Calculated properties

SCAN gives Ga substituting for Sn (next to 6 S) in Sn2S3Se (P3m1) (under +1% of biaxial strain in the (0001) plane, 1 in 8) (remark: doubtful: it includes the strain energy of another functional's geometry) a substitution energy of 1.04 eV. HSEsol gives NaAgO (110) (F-43m, no. 216) (6.0 Å thick) a theoretical smallest direct gap of 1.381 eV. PBE+D3(BJ) predicts that a neutral Rb vacancy in cubic perovskite RbMgF3 (Pm-3m) (40-atom cell) (remark: doubtful) has a net spin moment of the cell of 0.001 μB and a largest spin moment on one atom of 0.000 μB. MACE-MPA-0 (machine-learned potential) predicts that ordered RuGe0.5Si0.5 (P21, no. 4) (remark: without LO-TO splitting) has a top optical phonon of 409 cm⁻¹. HSE predicts that an isolated sheet of GeTiO3 (R-3, no. 148) (2-layer stack) has a theoretical band gap of 2.37 eV. PET-MAD-S 1.6 (machine-learned potential) gives SnGeTeSe (Pm) (remark: doubtful: it includes the strain energy of another functional's geometry) an energy of mixing from SnGeSe2 and SnGeTe2 in the Pmn21 structure of 14.27 meV/atom. GGA-PBE gives EuAg3Au2 (Cmmm) a theoretical band gap of 0.00 eV. LDA gives an isolated sheet of TlGaSeTe (P-3m1, no. 164) (1-layer slab) a density of states within about 0.2 eV of the Fermi level of 0.113 states/eV per atom. r2SCAN+rVV10 gives a sheet of r-BN (R3m) (1 layer) a cleavage energy of 0.36 J/m². GGA-PBEsol gives an isolated sheet of ordered GaS0.5Se0.5 a mean in-plane Young's modulus of the sheet of 77.08 N/m. revTPSS predicts that TaWO4 (Cmmm, no. 65) has an energy of formation of -2.11 eV per atom. GGA-PBEsol predicts that the (100) surface of ZrPtSi2 (Pmn21) (8.1 Å film) has a density of states within about 0.2 eV of the Fermi level of 0.384 states/eV per atom. SevenNet-l3i5 (machine-learned potential) gives Sc2InGaO6 (R3, no. 146) a volume of 11.8 Å³ per atom. PBE+U predicts that Mg2Ti3O8 (100) (C2/m, no. 12) (9.7 Å thick) has an electron affinity of 2.52 eV. GGA-PBEsol predicts that K5Sr2Bi3 (100) (I4/mmm, no. 139) (11.5 Å thick) has an ionization potential of 2.69 eV. MACE-MPA-0 (machine-learned potential) gives InAlO3 (010) (Cc, no. 9) (12.1 Å thick) a surface energy of 1.20 J/m². r2SCAN+rVV10 gives a sheet of 1T-TiSe2 (P-3m1) (3 layers) a work function of 5.51 eV. LDA gives LaSbTe (100) (P4/nmm, no. 129) (8.7 Å thick) (remark: doubtful: it includes the strain energy of another functional's geometry) a surface energy of 0.88 J/m². r2SCAN+rVV10 predicts that MnCdV2O7 (C2, no. 5) has a net moment of 0.45 μB per atom. r²SCAN gives a (100) slab of gallia (ca. 12 Å thick) an ionization potential of 7.34 eV. GGA-PBE gives TaAsP (Cm, no. 8) a density of states within about 0.4 eV of the Fermi level of 0.123 states/eV per atom. SevenNet-0 (machine-learned potential) predicts that Hf4CN3 (010) (C2/m, no. 12) (4.8 Å thick) has a surface energy of 2.60 J/m². GGA-PBEsol gives a neutral aluminum vacancy defect (site 1 of 3) in ScAl3O6 (R3, no. 146) (relative to the pure elements, supercell of 40 atoms) a defect formation energy of 12.22 eV. HSE predicts that ordered MgS0.6Se0.4 (11-20) (R3m, no. 160) (4.1 Å thick) has a theoretical band gap of 3.89 eV. GGA-PBEsol predicts that a neutral oxygen vacancy defect (site 1 of 4) in zinc metasilicate (Imm2, no. 44) (relative to the pure elements, supercell of 30 atoms) has a defect formation energy of 5.32 eV. GGA-PBE predicts that cubic lithium sulphide (110) (6.1 Å thick) has an electron affinity of 2.15 eV. PBE+D3(BJ) gives a sheet of TiSn2S3Se3 (R3) (1 layer) an energy of formation of -0.56 eV per atom. Measurements on TaS2 (P63/mmc) find a = 3.315 Å (2H) and a density of 6.86 g/cm³ (hexagonal). PBE+D3(BJ) predicts that 2H-tantalum(IV) sulfide (P63/mmc, no. 194) has a lattice constant a of 3.301 Å, a lattice constant c of 12.04 Å, a density of 7.166 g/cm³, a mean distance to the nearest neighbour of 2.467 Å and a mean spacing of the layers of 6.019 Å. GGA-PBEsol predicts that ilmenite-type silver bismuthate has a density of states within about 0.4 eV of the Fermi level of 0.683 states/eV per atom. PBE+D3(BJ) predicts that an isolated sheet of ZrVSe2Te2 (Pm, no. 6) (1-layer slab) has a density of states within about 0.2 eV of the Fermi level of 0.530 states/eV per atom, a spin polarisation near the Fermi level of 64.02 % and a largest spin moment on one atom of 1.400 μB. HSE predicts that silicon replacing aluminum (site 2 of 2) in GaAl2N3 (P3m1, no. 156) (1 out of 8) (remark: doubtful) has a net spin moment of the cell of 0.000 μB and a largest spin moment on one atom of 0.000 μB. When ZnAl2Se4 (I-4) is measured, the volume is 23.58 Å³/atom (diffraction). MACE-MPA-0 (machine-learned potential) predicts that ZnAl2Se4 (I-4) has a volume of 24.9 Å³ per atom.